{"compound": "Al", "space_group": "Fm-3m", "method": "LDA", "atomic volume [A^3/atom]": 15.8, "experimental value": "volume 16.60 Å³/atom (diffraction)"}
{"compound": "L10 PdZn", "space_group": "P4/mmm", "method": "PET-OMAD-S (machine-learned potential)", "atomic volume [A^3/atom]": 13.7, "experimental value": "volume 14.06 Å³/atom (diffraction)"}
{"compound": "hexagonal AuGeSc", "space_group": "P63mc", "method": "PBEsol", "atomic volume [A^3/atom]": 18.2, "experimental value": "volume 18.34 Å³/atom (diffraction)"}
{"compound": "trigonal CaSb2Zn2", "space_group": "P-3m1", "system": "(0001) plane strained biaxially by -0.5%", "method": "PBEsol", "atomic volume [A^3/atom]": 24.6, "experimental value": "unstrained CaSb2Zn2 (P-3m1): volume 25.50 Å³/atom (diffraction)"}
{"compound": "CuAu-ordered AlGaAs2", "space_group": "P-4m2", "method": "PBEsol", "atomic volume [A^3/atom]": 22.8}
{"compound": "L21 AlHfPd2", "method": "PBEsol", "atomic volume [A^3/atom]": 16.0}
{"compound": "tetragonal Cd2SSe", "space_group": "P-4m2", "system": "uniaxially strained by +2% along [001]", "method": "PET-MAD-S 1.6 (machine-learned potential)", "atomic volume [A^3/atom]": 27.1}
{"compound": "trigonal AlN3ScY", "space_group": "P3m1", "method": "PBEsol", "atomic volume [A^3/atom]": 11.2}
{"compound": "CaCu5", "space_group": "P6/mmm", "method": "PET-OMat-S (machine-learned potential)", "atomic volume [A^3/atom]": 15.1}
{"compound": "rhombohedral KS2Y", "space_group": "R-3m", "system": "P = 2 GPa", "method": "revPBE", "atomic volume [A^3/atom]": 25.8, "experimental value": "KS2Y (R-3m) at ambient pressure: volume 25.54 Å³/atom (293 K, diffraction)"}
{"compound": "Au2Bi", "space_group": "Fd-3m", "method": "PBEsol", "atomic volume [A^3/atom]": 20.9, "experimental value": "volume 20.87 Å³/atom (diffraction)"}
{"compound": "FLi", "system": "uniaxially strained by +2% along [001]", "method": "PBE", "atomic volume [A^3/atom]": 8.5, "experimental value": "unstrained FLi (Fm-3m): volume 8.17 Å³/atom (diffraction)"}